Simulation summary

1. tetragonal RuAl2 [I4/mmm, #139]: DFT-r2SCAN shear modulus 138 GPa, modulus of elasticity in tension 332 GPa
2. orthorhombic Ca2YAu3 [Cmcm, #63]: r2SCAN+rVV10 volume per atom 24.3 Å³/atom
3. rhombohedral ZnInGaO4 [R3m, #160], temperature: 300: DFT-HSE06 lattice part of the thermal conductivity parallel to c at 300 K (Boltzmann transport theory, HSE06 hybrid DFT) 17.53 W m⁻¹ K⁻¹
4. hexagonal LaPd2Ga3 [P6/mmm, #191]: DFT-PBEsol shear modulus 53 GPa, modulus of elasticity in tension 138 GPa
5. Bi4Ge3O12 [I-43d]: HSE06, with r2SCAN's spin-orbit correction calculated absorber energy bandgap (E_g) in the photodiode 4.49 eV
6. orthorhombic MgGaON [Pca21, #29]: a photodiode's simulation (drift-diffusion, with HSE06's gap and AMSET on r2SCAN's bands) (remark: for evenly absorbed light, since the calculation absorbs none) PD bandwidth 25.81 GHz, photodiode saturation current density 6274.0 A/cm²
7. trigonal NiCuSb2 [P-3m1, #164]: r2SCAN, from the optical spectrum Drude plasma frequency 6.22 eV
8. Ge3TeSe2 [P3m1]: r2SCAN with independent particles and HSE06's gap, where absorption reaches 1 per μm (remark: by direct transitions alone, 0.15 eV above the indirect gap) optical absorption edge taken at α = 1 μm⁻¹ 0.86 eV
9. (11-20)-oriented rhombohedral GaMoF6 surface [R-3, #148]: r2SCAN+U surface energy per unit area 0.95 J m-2
10. monoclinic MnCrF5 [C2/c, #15]: r2SCAN+U maximum magnetic moment on an individual atom 4.15 μ_B, saturation magnetic polarisation J_s 0.00 T, ferromagnetic stabilization energy relative to the lowest competing magnetic order -5 meV per magnetic atom
11. orthorhombic PbGa2O4 [Ama2, #40]: r2SCAN+rVV10 lattice thermal conductivity along the a axis at 300 K from the Boltzmann transport equation with r2SCAN 1.35 W m⁻¹ K⁻¹, lattice thermal conductivity along the b axis at 300 K (BTE, r2SCAN) 1.49 W m⁻¹ K⁻¹, lattice thermal conductivity κ_L in the c direction at 300 K from the phonon BTE with the r2SCAN functional 1.49 W m⁻¹ K⁻¹, κ-weighted median phonon MFP (r2SCAN, BTE, 300 K) 9.3 nm, isotopically pure average lattice thermal conductivity at 300 K (r2SCAN, BTE) 1.45 W m⁻¹ K⁻¹, four-phonon scattering fraction for heat-carrying modes at 300 K from the Boltzmann transport equation with r2SCAN 25.8 %
12. orthorhombic CuGeO3 [Pmma, #51]: r2SCAN+U+rVV10 (remark: without scattering by spins) κ_L along a at 300 K (BTE, r2SCAN+U) 5.03 W m⁻¹ K⁻¹, κ_lat,b (300 K, BTE, r²SCAN+U) 20.97 W m⁻¹ K⁻¹, κ_L along c at 300 K (r2SCAN+U, phonon BTE) 3.66 W m⁻¹ K⁻¹, κ_l,avg (300 K, isotopically pure, BTE, r²SCAN+U) 10.04 W m⁻¹ K⁻¹, lattice thermal conductivity along the most conductive direction at 300 K (BTE, r2SCAN+U) 20.97 W m⁻¹ K⁻¹
13. BiCuP2S6 [R-3]: r2SCAN+rVV10 calculated bandgap energy 2.21 eV
14. Pd2Au [Immm]: DFT-r2SCAN density 14.38 g/cc, energy above the convex hull of competing phases 13 meV/atom, cohesive energy 3.94 eV per atom, N(E_F) 1.10 per eV per atom
15. monoclinic Cu2SiSe3 [Cc, #9], bands: hse06, direction: fastest, kelvin: 300, field: 20, length: 50, mass: 0.25: ensemble Monte Carlo (on r2SCAN's valleys corrected by HSE06, with an input set by hand) (remark: with an input chosen by hand) electron mobility parallel to the electric field (Monte Carlo) 620 cm2/V·s
16. cubic Y3InO6 [Ia-3, #206]: r2SCAN+rVV10 density 5.51 g/cc, energy above the convex hull of competing phases 31 meV/atom, cohesive energy 6.66 eV per atom
17. Na4PbBi3 [Pmma]: r2SCAN+rVV10 shear modulus 15 GPa, modulus of elasticity in tension 39 GPa
18. Sc2(CN2)3 [R-3c]: a fit to the RPA's screening (on r2SCAN's bands) inverse screening length 1.28 Å⁻¹
19. Sb3Te2Se2 [C2/m]: r2SCAN+rVV10 net magnetization 0.00 Bohr magnetons per atom
20. Cs2TlFeF6 [Fm-3m]: r2SCAN+U maximum magnetic moment on an individual atom 4.08 μ_B, saturation magnetic polarisation J_s 0.00 T, ferromagnetic stabilization energy relative to the lowest competing magnetic order -4 meV per magnetic atom
21. monoclinic Ag2In2Te3S [C2, #5]: AMSET without the carriers' screening of phonons (r2SCAN's bands fitted to HSE06's, with spin-orbit coupling) AMSET carrier mobility at an n-type doping level of 10¹⁹ cm⁻³ and T = 600 K 193 cm2/V·s
22. monoclinic Ba2V3O8(OH) [P21/m, #11]: r2SCAN+U volume per atom 13.7 Å³/atom [experiment: volume = 13.62 Å³/atom (293 K, diffraction)]
23. tetragonal Na3Tl [I4/mmm, #139]: DFT-r2SCAN density 3.89 g/cc, energy above the convex hull of competing phases 8 meV/atom, cohesive energy 1.43 eV per atom, N(E_F) 0.54 per eV per atom
24. (102)-oriented orthorhombic Sc3CuSi2 surface [Pnma, #62]: r2SCAN+rVV10 surface energy per unit area 1.71 J m-2
25. InN [F-43m], (110) surface: DFT-r2SCAN ionization potential 5.27 eV
26. Lu2CuO4 [I4/mmm]: r2SCAN+U incompressibility 171 GPa
27. monoclinic Cu2CdGeTeSe3 [Cm, #8]: DFT-r2SCAN density 5.75 g/cc, energy above the convex hull of competing phases 17 meV/atom, cohesive energy 3.18 eV per atom
28. pyrite-type ZnSe2: DFT-r2SCAN lattice thermal conductivity along the a axis at 300 K from the Boltzmann transport equation with r2SCAN 1.43 W m⁻¹ K⁻¹, lattice thermal conductivity along the b axis at 300 K (BTE, r2SCAN) 1.43 W m⁻¹ K⁻¹, lattice thermal conductivity κ_L in the c direction at 300 K from the phonon BTE with the r2SCAN functional 1.43 W m⁻¹ K⁻¹, κ-weighted median phonon MFP (r2SCAN, BTE, 300 K) 11.2 nm, isotopically pure average lattice thermal conductivity at 300 K (r2SCAN, BTE) 1.43 W m⁻¹ K⁻¹, four-phonon scattering fraction for heat-carrying modes at 300 K from the Boltzmann transport equation with r2SCAN 12.6 %
29. Hg3TeS2 [C2]: r2SCAN+rVV10 shear modulus 13 GPa, modulus of elasticity in tension 33 GPa
30. orthorhombic KTb2CuSe4 [Cmcm, #63]: DFT-HSE06 highest Γ-point phonon frequency without LO–TO splitting (HSE06) 207 cm⁻¹, absolute Raman efficiency of the dominant line above 50 cm⁻¹ at the HSE06 level 232.5 10⁻⁹ per cm and steradian, total Raman dS/dΩ (HSE06, non-LO modes with ω > 50 cm⁻¹) 1082.0 10⁻⁹ per cm and steradian, integrated intensity of the strongest Raman mode normalized to the total spectral area, calculated with HSE06 21 %, HSE06 Raman shift of the most intense line 167 cm⁻¹
31. monoclinic Ta4CN [C2/m, #12], wavelength: 633, thickness: 10: r2SCAN, from the optical spectrum Drude plasma frequency 5.58 eV
32. orthorhombic Ti6ON2 [Pnnm, #58], spin-orbit: if heavy: phonons alone in r2SCAN, at 300 K intrinsic (phonon-limited) resistivity ρ_e-ph at T = 300 K (r²SCAN plus SOC correction, if any) 31.68 μΩ cm, electron MFP at 300 K (r²SCAN, incl. SOC correction if any) 6.5 nm